First-principles data

VNb₂Pt (P4₂/mmc)
functional: MS1
total magnetic moment per atom: 0.20 μB/atom

Sr₃Fe₂O₅ (Immm), at 4 GPa
functional: PBEsol
total magnetic moment per atom: 0.48 μB/atom

La₂TlO₄F (C2/m)
functional: HSE06
computed VBM–CBM gap: 2.89 eV

LuCoIn₅ (P4/mmm)
functional: PBEsol
enthalpy of formation: -0.24 eV per atom

MgZn₃Zr₄Rh₄ (I4mm), -2.4% uniaxial strain along [001]
functional: PBEsol
remark: without LO-TO splitting
highest optical phonon frequency at Γ: 331 cm⁻¹

Sr₂SbCl (R3̄m), on the lattice of Sr2AsCl
functional: r2SCAN+D3(BJ)
computed minimum direct energy gap: 1.203 eV

ScNb₃Zr₂ (P6̄2m)
functional: SevenNet-l3i5 (machine-learned potential)
bulk modulus B0: 127 GPa

In₂Ga₂S₅Se (C2)
functional: MACE-MPA-0 (machine-learned potential)
enthalpy of formation: -0.46 eV per atom

Ti₂PdAl₈ (P4/mmm)
functional: EAM (force field)
remark: doubtful: it relaxed to a cell whose proportions differ from the given one's by over 8%
elastic stiffness constant C44: 30.15 GPa
isotropic Poisson ratio (VRH): 0.354
polycrystalline longitudinal sound velocity: 5.291 km s⁻¹
transverse sound velocity vt of the polycrystalline aggregate: 2.514 km s⁻¹
Debye temperature from elastic constants: 323.9 K

Ca₂BiI (R3̄m)
functional: HSE06
remark: doubtful
effective mass of electrons: 0.20 m_e

FeCo2PdN (P4/mmm)
functional: MACE-MPA-0 (machine-learned potential)
enthalpy of formation: -0.08 eV per atom

K₂TaNbO₆ (R3)
functional: optB88-vdW
cell volume per atom: 15.3 A^3/atom

Cd₂Zn₂STe₃ (Pm)
functional: OFR2
remark: doubtful: it includes the strain energy of another functional's geometry
enthalpy of formation: -0.48 eV per atom

Pt₅Ag₃ (R3̄m)
functional: optB88-vdW
mean density of states in a window of roughly ±0.2 eV centred on EF: 0.731 states/eV per atom

Ni₃Sn (P6₃/mmc), +1.2% uniaxial strain along [1-100]
functional: PBEsol
cell volume per atom: 12.5 A^3/atom
measured: unstrained Ni3Sn (P63/mmc): volume 12.89 Å³/atom (diffraction)

Sc₅InN₆ (P2/m)
functional: r2SCAN
calculated density: 5.058 g/cm³
mean nearest-neighbour distance: 2.240 Å
a-axis lattice constant: 5.543 Å
lattice parameter b: 3.205 Å
length of lattice vector c: 7.829 Å
interaxial angle β in the conventional cell: 90.25 degrees

Mg₃RhAg₂ (P4/mmm)
functional: PET-MAD-S 1.6 (machine-learned potential)
elastic stiffness constant C44: 61.49 GPa
isotropic Poisson ratio (VRH): 0.271
polycrystalline longitudinal sound velocity: 4.544 km s⁻¹
transverse sound velocity vt of the polycrystalline aggregate: 2.546 km s⁻¹
Debye temperature from elastic constants: 330.0 K

Ga₄PAs₃ (I4̄2m)
functional: r2SCAN
calculated density: 5.025 g/cm³
mean nearest-neighbour distance: 2.403 Å
a-axis lattice constant: 5.611 Å
length of lattice vector c: 11.22 Å
avg. NN distance at the Ga site (4 neighbors): 2.430 Å

LiNbIrTl (F4̄3m)
functional: r2SCAN
enthalpy of formation: -0.26 eV per atom

K₂HgSe (Fm3̄m)
functional: PBEsol
cell volume per atom: 29.9 A^3/atom

LaPd₂Si (R3̄m), on the lattice of LaPd2Ga
functional: HSE06
minimum optical phonon frequency ω_min at the Γ point (imaginary modes negative): 76.19 cm⁻¹

CdGe₂ZnO₄ (Pm)
functional: r2SCAN
remark: doubtful
effective mass of electrons: 0.66 m_e

Rb₂CsNbO₄ (I4̄2m)
functional: PBEsol
total (electronic + ionic) dielectric constant: 7.8

AgLa2Y (P4/mmm)
functional: optB88-vdW
remark: doubtful
average band velocity magnitude at EF: 2.757 10⁵ m/s